Compound	Space group	System	Method	Remark	Result	measured
MgCdAlGa3O8	R3m	-	DFT (PBEsol)	doubtful	harmonic mean of the directional hole effective masses 1.117 m0	-
AlBNP	P-6m2	-	rVV10	doubtful: it relaxed to a cell whose proportions differ from the given one's by over 8%	K_0 74 GPa	-
RuNiSi4	R-3m	-	DFT (PBEsol)	-	lattice parameter along the a axis 3.866 Å; unit cell dimension c 19.42 Å; density 5.391 g cm⁻³; average nearest-neighbour interatomic distance 2.355 Å; distance from ruthenium to the closest atom in its first coordination shell 2.410 Å; longest Ru bond length in the first coordination shell 2.448 Å	-
zinc-blende VN	F-43m	-	DFT (r2SCAN)	-	volume 10.7 Å³ per atom	VN (Fm-3m): volume 8.77 Å³/atom (diffraction)
ordered Mg0.125Zn0.875S	Pm	-	DFT (PBEsol)	-	CBM effective mass 0.18 m0	-
B2NSb	Amm2	-	PBE+D3(BJ)	-	density 4.810 g cm⁻³; average nearest-neighbour interatomic distance 1.628 Å; lattice parameter along the a axis 2.953 Å; lattice constant b 6.502 Å; unit cell dimension c 5.659 Å; ⟨d⟩ from the Sb site to its 3 NNs 2.110 Å	-
MnCoPtNi	Pmmm	-	DFT-LDA	-	mean density of states in a window of roughly ±0.2 eV centred on E_F 1.402 states/eV per atom; Fermi-surface average of v_F 2.255 10⁵ m/s; spin polarisation in the vicinity of the Fermi level 13.31 %; highest spin moment of any atom 2.854 Bohr magnetons	-
Ca4AlBi	P4mm	-	DFT (PBE)	-	ΔE_f -0.40 eV/atom	-
Ta6AlSnC4	P-6m2	-	DFT (PBEsol)	-	volume 13.5 Å³ per atom	-
GaScB2N4	Cm	same cell size and shape as GaAlB2N4	DFT (PBEsol)	without LO-TO splitting	ω_max(Γ) 1068 cm-1	-
6H-SiC	-	P63mc symmetry prior to optimization	DFT (PBE)	-	relative energy vs. the wurtzite polymorph -3.48 meV/atom	-
Cs2SeBr6	Fm-3m	-	GW (G0W0 from PBE)	-	calculated minimum direct energy gap 3.419 eV	-